compound  symmetry  system  theory  remark  average volume per atom [A^3/atom]  experiment
Mg2VO3  No. 71  +1% uniaxial strain along [010]  r2SCAN  -  9.5  -
C5H6N2O4  No. 2  at 6 GPa  r2SCAN+D3(BJ)  -  7.5  -
tetragonal rutile vanadium(IV) oxide  -  +0.75% uniaxial strain along [110]  r2SCAN  -  9.8  unstrained VO2 (P42/mnm): volume 9.77 Å³/atom (diffraction)
Pb4Sn3S6Se  Cm  -  r2SCAN  -  26.6  -
PbBeZn2Se4  No. 156  -  HSE06  -  24.6  -
Ti4Ag3AuGa8  I4/mmm  -  PBEsol  -  15.6  -
GaAlPAs  No. 25  -3% biaxial strain in the (001) plane  LDA  -  20.6  -
CaIrIn  No. 62  -  PBEsol  -  21.3  -
TaPd  R-3m  -  HISS  -  16.3  -
Zr2Cu3Ga  No. 69  -  PBEsol  -  15.3  -
C14H14N4O6  No. 2  at 1.5 GPa  PET-OMat-S+D3(BJ) (machine-learned potential)  -  8.3  C14H14N4O6 (P-1) at ambient pressure: volume 9.09 Å³/atom (100 K, diffraction)
ScYAsSb  No. 160  -  MACE-MPA-0 (machine-learned potential)  -  25.1  -
KNaMnCl6  P312  -  MACE-MPA-0 (machine-learned potential)  -  31.3  -
Nb2Ti4Ta3  No. 164  -  PBEsol  -  17.0  -
BaCa2CuSnSiO8  No. 143  -  r2SCAN  -  13.5  -
C2N2S2Se  No. 62  at 1.5 GPa  r2SCAN+D3(BJ)  -  17.6  C2N2S2Se (Pnma) at ambient pressure: volume 20.37 Å³/atom (diffraction)
ScAl3S4F4  No. 156  -  LDA  doubtful: it relaxed to a cell whose proportions differ from the given one's by over 8%  18.6  -
Fe2Co5Ni3  P3m1  -  r2SCAN  -  10.9  -
C2H8IN  No. 12  -  HSE06+D3  -  11.4  -
Fe2Al3Si  No. 227  -  SevenNet-l3i5 (machine-learned potential)  -  13.0  -
Cu4ZnHgGe2S2Se6  No. 8  -  r2SCAN  -  21.6  -
Al4CN2S  No. 121  -  SevenNet-l3i5 (machine-learned potential)  -  12.7  -
MgHf4TiNi6  No. 44  +0.5% biaxial strain in the (001) plane  r2SCAN  -  15.2  -
A15 vanadium-gallium  -  -  PET-OMat-S (machine-learned potential)  -  13.7  -